DFT results

DFT-r2SCAN gives H2 Mo1 O4 (space group Fmm2) a ρ_calc of 3.54 g/cc, a formation energy with respect to competing phases of 50 meV/atom and a cohesive energy (E_coh) of 4.68 eV/atom. In experiments on H2 Mo1 O4 (phase not stated), the density is 3.11 g/cm³. DFT-PBE predicts that Ba2 Ge1 S4 (space group Ama2) has an E_form of -1.46 eV/atom. DFT-PBE predicts that Hf1 O5 W1 (space group C2/c) has a calculated direct gap Eg^dir of 2.67 eV. r2SCAN+rVV10 predicts that brucite (Mg(OH)2) (non-spin-polarized) has an average volume per atom of 7.8 Å^3/atom. In the lab, Mg(OH)2 (P-3m1) shows a volume of 8.20 Å³/atom (diffraction). DFT-PBE predicts that Br1 Cl4 Li5 (space group R3m) has a ρ_calc of 1.99 g/cc, a formation energy with respect to competing phases of 21 meV/atom and a cohesive energy (E_coh) of 3.31 eV/atom. DFT-r2SCAN predicts that Ge1 Mg2 Pd1 Pr1 (space group I4/mmm) has a ρ_calc of 5.86 g/cc, a formation energy with respect to competing phases of 4 meV/atom and a DOS(EF) of 0.31 per eV per atom. r2SCAN+rVV10 gives PbU2O4Cl4 (space group P2/m) a ρ_calc of 5.81 g/cc, a formation energy with respect to competing phases of 35 meV/atom and a cohesive energy (E_coh) of 5.50 eV/atom. DFT-PBE gives K2 Se3 Zr1 (space group Cmc21) a ρ_calc of 3.34 g/cc and a cohesive energy (E_coh) of 4.00 eV/atom. DFT-r2SCAN predicts that Gd1 H3 Ni5 (space group P31m) has a shear modulus of elasticity of 34 GPa and a Young's modulus of 95 GPa. r2SCAN+rVV10 gives BiRhTe2 (space group P21/m) an E_form of -0.28 eV/atom. r2SCANh predicts that Ac2 Mg3 P4 (space group P3m1) has an E_form of -1.24 eV/atom. DFT-r2SCAN predicts that S4 Tl3 V1 (space group P-43m) (non-spin-polarized) has an E_form of -0.66 eV/atom. DFT-HSE06 predicts that Ba2GaO3Cl (space group P4/nmm) has a calculated direct gap Eg^dir of 3.82 eV. DFT-HSE06 predicts that Br3 Rb1 (space group I4/mcm) has a calculated direct gap Eg^dir of 3.05 eV. DFT-r2SCAN predicts that Co6 Mg1 P4 (space group P-6m2) has a maximum local moment m_max of 0.49 μ_B, a μ0M of 0.19 T, an absolute DOS spin polarization at EF of 27 % and an energetic preference for ferromagnetism over the lowest-lying alternative ordering of 5 meV per magnetic atom. DFT-r2SCAN predicts that Os1 Pa2 Se1 (space group R-3m) has a ρ_calc of 12.64 g/cc, a formation energy with respect to competing phases of 24 meV/atom, a cohesive energy (E_coh) of 6.75 eV/atom and a DOS(EF) of 1.12 per eV per atom.